Calculated properties

We ran DFT-PBE on hexagonal Ti2AlN in P6_3/mmc and found that its density of states within about 0.2 eV of the Fermi energy is 0.467 states/eV per atom.
We ran DFT-PBEsol on hexagonal PdNiGe in P6_3/mmc and found that its density of states within about 0.2 eV of the Fermi energy is 0.600 states/eV per atom.
We ran vdW-DF-C09 on trigonal CoNi2Fe3 in P3m1 and found that its density of states within about 0.2 eV of the Fermi energy is 0.873 states/eV per atom, its DOS spin polarization near EF is -55.52 % and its highest spin moment of any atom is 2.589 μ_B.
We ran DFT-PBEsol on cubic platinum in Fm-3m and found that its density of states within about 0.2 eV of the Fermi energy is 1.768 states/eV per atom, its average electron speed at the Fermi level is 4.291 10⁵ m/s, its Voigt–Reuss–Hill shear modulus is 69.67 GPa, its Hill-averaged Young's modulus is 193.2 GPa, its elastic modulus C11 is 350.4 GPa and its elastic modulus C12 is 250.3 GPa. In experiments on it, the shear modulus is 63.7 GPa (single crystal, 300 K, inelastic X-ray scattering), the Young's modulus is 167 GPa (thin rod), the C11 is 346.7 GPa (cubic, single crystal) and the C12 is 251 GPa (fcc).
We ran DFT-PBEsol on hexagonal manganese monoselenide in P6_3/mmc (at 16 GPa) (remark: not the ground state) and found that its density of states within about 0.2 eV of the Fermi energy is 0.617 states/eV per atom, its average electron speed at the Fermi level is 3.733 10⁵ m/s, its DOS spin polarization near EF is -24.15 % and its highest spin moment of any atom is 1.916 μ_B.
When Hf2Ti3N5 in C2/m (-2.4% biaxial strain in the (001) plane) is calculated with DFT-PBEsol, the density of states within about 0.2 eV of the Fermi energy is 0.385 states/eV per atom and the mean in-plane normal stress in the tension-positive convention is -15.25 GPa.
We ran SCAN on tetragonal TlH2F in P4/mmm (on the lattice of InH2F) and found that its density of states within about 0.2 eV of the Fermi energy is 0.080 states/eV per atom.
We ran DFT-PBEsol on tetragonal AgCu2Al3 in P4/mmm and found that its density of states within about 0.2 eV of the Fermi energy is 0.342 states/eV per atom.
When trigonal PtNiAl3 in P3m1 (at 12 GPa) is calculated with DFT-PBEsol, the density of states within about 0.2 eV of the Fermi energy is 0.199 states/eV per atom.
When rhombohedral WTiC in R3m is calculated with DFT-PBE, the density of states within about 0.2 eV of the Fermi energy is 0.707 states/eV per atom, the average electron speed at the Fermi level is 2.582 10⁵ m/s, the direction-averaged Drude plasma frequency is 3.030 eV, the intraband plasma frequency ωp (E ∥ ab) is 2.923 eV, the Drude ħω_p (c-axis component) is 3.233 eV and the direction-averaged resistivity scaling figure of merit (ρ0λ) is 14.25 10⁻¹⁶ Ω m².
When orthorhombic Pd3Ni3In2Sb2 in Pmm2 is calculated with DFT-PBEsol, the density of states within about 0.2 eV of the Fermi energy is 0.512 states/eV per atom.
When tetragonal Ti2TaAg3 in P4/mmm is calculated with DFT-PBE, the density of states within about 0.2 eV of the Fermi energy is 0.998 states/eV per atom.
We ran DFT (LDA) on cubic Au2Zn in Fd-3m and found that its density of states within about 0.2 eV of the Fermi energy is 0.337 states/eV per atom.
When tetragonal BaSnO2S in P4/mmm (at 4 GPa) is calculated with DFT-PBEsol (remark: doubtful), the density of states within about 0.2 eV of the Fermi energy is 0.080 states/eV per atom.
When tetragonal BaSn2PAs in P4mm (at 1.5 GPa) is calculated with DFT (r2SCAN) (remark: doubtful), the density of states within about 0.2 eV of the Fermi energy is 0.387 states/eV per atom.
We ran DFT-PBE on rock-salt titanium(III) nitride and found that its density of states within about 0.2 eV of the Fermi energy is 0.424 states/eV per atom and its average electron speed at the Fermi level is 7.040 10⁵ m/s.